First-principles data

GW (G₀W₀@r2SCAN) predicts that rhombohedral Te2Se (R3m) (+1.2% (0001) biaxial strain) has a calculated direct gap Eg,dir of 0.934 eV.
GW (G₀W₀@PBEsol) gives trigonal ScGe2BiTe5 (P3m1) a calculated direct gap Eg,dir of 0.919 eV.
PBEsol+D3(BJ) predicts that trigonal HgCd7S6Se2 (P3m1) has a calculated direct gap Eg,dir of 0.686 eV.
evGW0@r2SCAN predicts that orthorhombic Ag2HgGeS2Se2 (Fmm2) has a calculated direct gap Eg,dir of 0.659 eV.
CAM-B3LYP predicts that monoclinic C10H10F6IN2P (C2/m) (-1.5% (100) biaxial strain) has a calculated direct gap Eg,dir of 7.787 eV.
GW (G₀W₀@HSE06) predicts that rhombohedral IrAlF6 (R-3) has a calculated direct gap Eg,dir of 7.027 eV.
HSE06+D3(BJ) gives Ba2TeSeS2 (Pm) a calculated direct gap Eg,dir of 1.223 eV.
hybrid DFT (HSE06) predicts that orthorhombic GeSiCSn (I212121) (+2% axial strain along [010] at fixed cross-section) has a calculated direct gap Eg,dir of 1.441 eV, a hole effective mass mh* harmonically averaged over directions of 0.489 m_0, a ΔE vs. the undeformed cell of 4.258 meV atom⁻¹ and a uniaxial stress (tension positive) of 3.846 GPa.
DFT (r2SCAN) predicts that cubic KSbN2 (Fd-3m) (remark: doubtful: two programs disagree under PBEsol) has a calculated direct gap Eg,dir of 0.683 eV.
As measured, SrNbNO2 (perovskite, I4/mcm) has a band gap of 1.8 eV (powder, UV-vis diffuse reflectance spectroscopy). hybrid DFT (HSE06) predicts that orthorhombic SrNbNO2 (Ima2) has a calculated direct gap Eg,dir of 2.733 eV.
PBE0@PBE predicts that In6WO12 (R-3) (+1.8% shear strain between [1-100] and [0001]) has a calculated direct gap Eg,dir of 4.389 eV.
hybrid DFT (HSE06) predicts that monoclinic Mg4Zn3CdSe8 (C2) has a calculated direct gap Eg,dir of 2.846 eV and a hole effective mass mh* harmonically averaged over directions of 0.418 m_0.
HSE06+D3(BJ) gives C5H9NO3S (P1) (at 4.5 GPa) a calculated direct gap Eg,dir of 5.538 eV.
DFT (r2SCAN) gives trigonal Ga3Se2S (P3m1) (at 4 GPa) a calculated direct gap Eg,dir of 1.539 eV.
hybrid DFT (HSE06) gives rhombohedral HfTiFe3As2 (R3m) a calculated direct gap Eg,dir of 1.742 eV and a median optical excitation energy of 3.974 eV.
hybrid DFT (HSE06) gives tetragonal Rb2ZnCdAs2 (P-4m2) a calculated direct gap Eg,dir of 0.730 eV.
DD-RSH-CAM gives rhombohedral Li5HF4 (R-3m) (remark: doubtful: the k-mesh, or the interpolation on it, may be too coarse) a calculated direct gap Eg,dir of 9.853 eV.
HLE16 gives lanthanum zirconate pyrochlore (remark: doubtful) a calculated direct gap Eg,dir of 2.169 eV.
HISS predicts that orthorhombic Ti2N2S (Cmc21) (-1% [001] uniaxial strain) has a calculated direct gap Eg,dir of 2.554 eV.
HSE12s predicts that KAu2AsO4 (I222) has a calculated direct gap Eg,dir of 2.402 eV.
hybrid DFT (HSE06) predicts that orthorhombic Ba2ZnO3 (Immm) has a calculated direct gap Eg,dir of 2.179 eV and a hole effective mass mh* harmonically averaged over directions of 1.534 m_0.
DFT (LDA) gives orthorhombic KBa2BiO5 (Immm) (-1% (010) biaxial strain) a calculated direct gap Eg,dir of 1.736 eV.
TASK predicts that RbK2Cu3Sb2 (R-3m) (on the lattice of RbK2Cu3As2) has a calculated direct gap Eg,dir of 1.511 eV.
HSE12s predicts that hexagonal RbSc2TlSe4 (P-6m2) has a calculated direct gap Eg,dir of 2.833 eV and a hole effective mass mh* harmonically averaged over directions of 0.609 m_0.